Task: estimate the PET-OMat-S (machine-learned potential) result for ordered Hg₀.₅Zn₀.₅Te [P4̄m2] (-1.5% biaxial strain in the (001) plane).
Answer: κ_l,avg (300 K) 1.652 W/m-K, κ_L (⊥ c, 300 K) 1.840 W/m-K, κ_ph ∥ c at room temperature 1.276 W/m-K and average κ_L at room temperature (isotopically pure) 1.665 W/m-K

Task: estimate the PET-OMat-S+D3(BJ) (machine-learned potential) result for hexagonal CdS.
Answer: κ_l,avg (300 K) 12.82 W/m-K, κ_L (⊥ c, 300 K) 12.02 W/m-K, κ_ph ∥ c at room temperature 14.42 W/m-K and average κ_L at room temperature (isotopically pure) 13.47 W/m-K
Experiment gives it a thermal conductivity of 0.16 W/(cm K) (283 K), a thermal conductivity of 14 W/(m K) (greenockite, in the basal plane) and a thermal conductivity of 20 W/(m K) (along c, 300 K).

Q: What does PET-MAD-S 1.6 (machine-learned potential) give for ordered Mg₀.₇₅Hg₀.₂₅S [P4̄3m] (at 4 GPa)?
A: The κ_l,avg (300 K) is 4.276 W/m-K and the average κ_L at room temperature (isotopically pure) is 4.351 W/m-K.

Task: estimate the PET-OMat-S (machine-learned potential) result for AlBN₂ [P3m1] (at 5 GPa).
Answer: κ_l,avg (300 K) 30.01 W/m-K, κ_L (⊥ c, 300 K) 24.61 W/m-K, κ_ph ∥ c at room temperature 40.83 W/m-K and average κ_L at room temperature (isotopically pure) 30.29 W/m-K

Task: estimate the PET-MAD-S 1.6+D3(BJ) (machine-learned potential) result for rocksalt BaTe (-1.5% biaxial strain in the (001) plane).
Answer: κ_l,avg (300 K) 10.33 W/m-K, κ_L (⊥ c, 300 K) 11.20 W/m-K, κ_ph ∥ c at room temperature 8.585 W/m-K and average κ_L at room temperature (isotopically pure) 10.62 W/m-K

Q: What does PET-MAD-S 1.6 (machine-learned potential) give for Zn₂SO [Pmc2₁]?
A: The κ_l,avg (300 K) is 18.39 W/m-K and the average κ_L at room temperature (isotopically pure) is 19.25 W/m-K.

Task: estimate the PET-OMat-S+D3(BJ) (machine-learned potential) result for Zn2SnGeN4 [I-4] (-1% uniaxial strain along [001]).
Answer: κ_l,avg (300 K) 41.59 W/m-K, κ_L (⊥ c, 300 K) 41.45 W/m-K, κ_ph ∥ c at room temperature 41.88 W/m-K and average κ_L at room temperature (isotopically pure) 45.21 W/m-K

Q: What does PET-OMat-S (machine-learned potential) give for MgTe [R3m] (at 1 GPa)?
A: The κ_l,avg (300 K) is 8.047 W/m-K, the κ_L (⊥ c, 300 K) is 8.091 W/m-K, the κ_ph ∥ c at room temperature is 7.958 W/m-K and the average κ_L at room temperature (isotopically pure) is 8.271 W/m-K.

Task: estimate the PET-OMat-S (machine-learned potential) result for ordered Ga₀.₅Al₀.₅P [P4̄m2] (-1.5% uniaxial strain along [100]).
Answer: κ_l,avg (300 K) 46.26 W/m-K, κ_L (⊥ c, 300 K) 50.33 W/m-K, κ_ph ∥ c at room temperature 38.12 W/m-K and average κ_L at room temperature (isotopically pure) 47.50 W/m-K

Q: What does PET-MAD-S 1.6 (machine-learned potential) give for ordered Na₀.₅Li₀.₅AlO₂ [R3̄m] (1 + 1 superlattice)?
A: The κ_l,avg (300 K) is 18.18 W/m-K, the κ_L (⊥ c, 300 K) is 24.19 W/m-K, the κ_ph ∥ c at room temperature is 6.165 W/m-K and the average κ_L at room temperature (isotopically pure) is 18.49 W/m-K.

Task: estimate the DFT-PBEsol result for ordered Mg₀.₂Hg₀.₈Se [I4̄m2] (remark: doubtful).
Answer: κ_l,avg (300 K) 0.944 W/m-K, κ_L (⊥ c, 300 K) 1.064 W/m-K and average κ_L at room temperature (isotopically pure) 0.949 W/m-K

Task: estimate the PET-OMAD-S (machine-learned potential) result for ordered Cd₀.₄Zn₀.₆O [Imm2].
Answer: κ_l,avg (300 K) 10.21 W/m-K and average κ_L at room temperature (isotopically pure) 10.65 W/m-K

Task: estimate the DFT (r2SCAN) result for ordered Al₀.₂Sc₀.₆Ga₀.₂N [R3m] (remark: doubtful).
Answer: κ_l,avg (300 K) 6.516 W/m-K, κ_ph ∥ c at room temperature 3.833 W/m-K and average κ_L at room temperature (isotopically pure) 6.526 W/m-K

Q: What does PET-OMat-S (machine-learned potential) give for BeSe [P42/mnm]?
A: The κ_l,avg (300 K) is 37.91 W/m-K, the κ_L (⊥ c, 300 K) is 29.93 W/m-K, the κ_ph ∥ c at room temperature is 53.86 W/m-K and the average κ_L at room temperature (isotopically pure) is 50.42 W/m-K.

Q: What does DFT (r2SCAN) give for ordered Ba₀.₅Sr₀.₅F₂ [P4/nmm] (2 + 2 superlattice)?
A: The κ_l,avg (300 K) is 5.560 W/m-K, the κ_L (⊥ c, 300 K) is 5.998 W/m-K, the κ_ph ∥ c at room temperature is 4.685 W/m-K and the average κ_L at room temperature (isotopically pure) is 5.570 W/m-K.

Task: estimate the PET-MAD-S 1.6 (machine-learned potential) result for ordered Ga₀.₂₅Al₀.₇₅P₀.₅As₀.₅ [Pmm2] (at 6 GPa).
Answer: κ_l,avg (300 K) 41.54 W/m-K and average κ_L at room temperature (isotopically pure) 42.03 W/m-K

Task: estimate the PET-OMat-S+D3(BJ) (machine-learned potential) result for ordered AlP₀.₅Sb₀.₅ [Pmc2₁] (-1% biaxial strain in the (001) plane).
Answer: κ_l,avg (300 K) 23.29 W/m-K and average κ_L at room temperature (isotopically pure) 23.59 W/m-K

Q: What does PET-MAD-S 1.6 (machine-learned potential) give for KLaTe₂ [R3̄m]?
A: The κ_l,avg (300 K) is 2.396 W/m-K, the κ_L (⊥ c, 300 K) is 2.875 W/m-K, the κ_ph ∥ c at room temperature is 1.436 W/m-K and the average κ_L at room temperature (isotopically pure) is 2.433 W/m-K.

Q: What does PET-OMat-S (machine-learned potential) give for Ga2AlP2As [I-4m2] (at 3 GPa)?
A: The κ_l,avg (300 K) is 27.75 W/m-K, the κ_L (⊥ c, 300 K) is 30.63 W/m-K and the average κ_L at room temperature (isotopically pure) is 28.18 W/m-K.

Q: What does DFT (r2SCAN) give for half-Heusler LuNiSb [F-43m]?
A: The κ_l,avg (300 K) is 11.15 W/m-K and the average κ_L at room temperature (isotopically pure) is 11.40 W/m-K.
Measurements on it find a thermal conductivity of 5.9 W/(m K) (polycrystal, 300 K, less the electrons' part, laser flash).

Q: What does DFT (r2SCAN) give for ZnAlPSe [R3m]?
A: The κ_l,avg (300 K) is 23.99 W/m-K, the κ_L (⊥ c, 300 K) is 26.23 W/m-K, the κ_ph ∥ c at room temperature is 19.50 W/m-K and the average κ_L at room temperature (isotopically pure) is 25.39 W/m-K.

Task: estimate the PET-MAD-S 1.6 (machine-learned potential) result for B₃N₂P [C222] (at 3 GPa).
Answer: κ_l,avg (300 K) 67.42 W/m-K and average κ_L at room temperature (isotopically pure) 70.36 W/m-K

Task: estimate the PET-OMat-S (machine-learned potential) result for alpha-SnS [Pnma] (+1% uniaxial strain along [001]).
Answer: κ_l,avg (300 K) 1.673 W/m-K and average κ_L at room temperature (isotopically pure) 1.700 W/m-K
When unstrained SnS (Pnma) is measured, the thermal conductivity is 3.03 W/(m K) (single crystal, 298 K, lattice part, before Se alloying).

Q: What does PET-OMat-S+D3(BJ) (machine-learned potential) give for Al₃PAsSb [C222₁] (at 1.5 GPa)?
A: The κ_l,avg (300 K) is 25.53 W/m-K and the average κ_L at room temperature (isotopically pure) is 25.83 W/m-K.